[r2SCAN] AuCuGa2O4 (P-6m2, hexagonal): lattice constant a = 2.986 Å, lattice constant c = 11.88 Å, density = 8.402 g/cm³, mean distance to the nearest neighbour = 1.949 Å
[HSE06] OsPt4 (I4/m, tetragonal): elastic constant C33 = 456.1 GPa, elastic constant C44 = 171.1 GPa, Poisson's ratio (Hill average) = 0.307, longitudinal speed of sound in a polycrystal = 4.796 km/s, transverse speed of sound in a polycrystal = 2.533 km/s, elastic Debye temperature = 343.5 K
[PBEsol] Cu3Ge (Pm-3m, cubic): phonon-limited resistivity at 300 K = 5.8 μΩ cm
[PBEsol+SOC] NaFeO6Br (P312), on the lattice of NaFeO6I: largest spin moment on one atom = 1.748 μB, largest orbital moment on one atom, in size = 0.001 μB
[mBEEF] Zr2PdSi2 (Immm, orthorhombic): formation energy = -0.97 eV per atom
[r2SCAN] Ca2GeSe4 (Ama2, orthorhombic), on the lattice of Sr2GeSe4: computed smallest direct gap = 2.056 eV
[r2SCAN] ordered Sc0.5In0.25Al0.25N (P2/m, monoclinic): volume = 11.0 Å³ per atom
[HSE06] CsZnScF6 (P312, trigonal) (remark: doubtful): hole mass (harmonic mean over directions) = 4.116 m_e
[PBEsol] tetragonal Fe2B (I4/mcm, tetragonal), at 4 GPa: magnetic moment = 1.04 μB per atom; vs experiment: Fe2B (I4/mcm) at ambient pressure: saturation moment per atom 1.27 μB (0 K, absolute saturation)
[HSE06] Ba3In2O6 (I4/mmm), +3% shear strain between [110] and [001]: mean distance to the nearest neighbour = 2.244 Å, shortest distance from Ba to its first shell of neighbours = 2.557 Å, longest distance from Ba to its first shell of neighbours = 2.798 Å
[r²SCAN+D3(BJ)] α-nitrogen (N): volume = 21.4 Å³ per atom
[HSE06+BSE] Sr2SiF8 (C2/m, monoclinic), +3% uniaxial strain along [001]: refractive index at 589 nm with excitons = 1.494
[GFN1-xTB (tight binding)] In7PAs6 (R3m, rhombohedral): volume = 27.9 Å³ per atom
[r2SCAN] ordered HgSe0.5Te0.5 (P3m1, trigonal), +2.25% uniaxial strain along [1-100], other dimensions held: energy relative to the unstrained cell = 2.985 meV/atom, uniaxial stress, positive in tension = 1.314 GPa
[r2SCAN] Sn4Se5 (I4/m, tetragonal): elastic constant C33 = 87.86 GPa, elastic constant C44 = 13.60 GPa, Poisson's ratio (Hill average) = 0.315, longitudinal speed of sound in a polycrystal = 3.453 km/s, transverse speed of sound in a polycrystal = 1.796 km/s, elastic Debye temperature = 198.1 K
[r2SCAN] BaYLiAg (I4/mmm, tetragonal): volume = 29.7 Å³ per atom
[r2SCAN] SiO2 (R32), at 5 GPa: volume = 14.7 Å³ per atom; vs experiment: SiO2 (P3221) at ambient pressure: volume 12.56 Å³/atom (298 K, diffraction)
[r2SCAN] AlYO3 (P2_1/m, monoclinic): volume = 13.8 Å³ per atom; vs experiment: AlYO3 (P63/mmc): volume 12.34 Å³/atom (diffraction)
[r2SCAN] PbWO3 (Pm-3m): density of states within about 0.2 eV of the Fermi level = 0.405 states/eV per atom
[CAM-B3LYP] NaAlAsH (P63mc), on the lattice of NaAlPH: lowest optical phonon at the zone centre (negative if imaginary) = 62.91 cm⁻¹
[r2SCAN] InAl2PAs2 (P3m1, trigonal), +1% uniaxial strain along [0001]: energy relative to the unstrained cell = 0.967 meV/atom, uniaxial stress, positive in tension = 1.315 GPa
[MACE-MPA-0 (machine-learned potential)] BaRh2Ge2 (I4/mmm, tetragonal): formation energy = -0.76 eV per atom
[PBEsol] HfPdSi (P-6m2): elastic Debye temperature = 363.3 K
[PBEsol] Ti2Rh (I4/mmm), +1% biaxial strain in the (100) plane: volume = 15.0 Å³ per atom
[PBEsol+DMFT] Fe2CoGe (C2/m, monoclinic): largest lasting moment of a d shell in the paramagnet = 1.939 μB, largest instantaneous moment of a d shell = 2.394 μB
[rigid-ion Morse (force field)] Sr2Mg3O5 (Immm, orthorhombic), +1.6% uniaxial strain along [001]: energy relative to the unstrained cell = 1.594 meV/atom, uniaxial stress, positive in tension = 2.408 GPa
[HSE06] ZrMnCoGe (F-43m), +3% biaxial strain in the (001) plane, other dimensions held: mean distance to the nearest neighbour = 2.644 Å, shortest distance from Zr to its first shell of neighbours = 2.644 Å, longest distance from Zr to its first shell of neighbours = 2.644 Å
[r2SCAN] D022 NbAl3, -0.8% biaxial strain in the (110) plane: strain normal to the (110) plane = 0.209 %
[PET-OMAD-S (machine-learned potential)] ordered CaZnSe0.5S1.5 (C2, monoclinic) (remark: without LO-TO splitting): highest zone-center phonon = 332 cm⁻¹
[PBEsol] MgGa2SiN4 (I-42m, tetragonal): computed smallest direct gap = 3.004 eV
[MACE-MPA-0 (machine-learned potential)] Ba2GeO4 (I4/mmm, tetragonal) (remark: without LO-TO splitting): highest zone-center phonon = 510 cm⁻¹
[B3LYP] MgZnCdSe3 (P21): computed band gap = 2.85 eV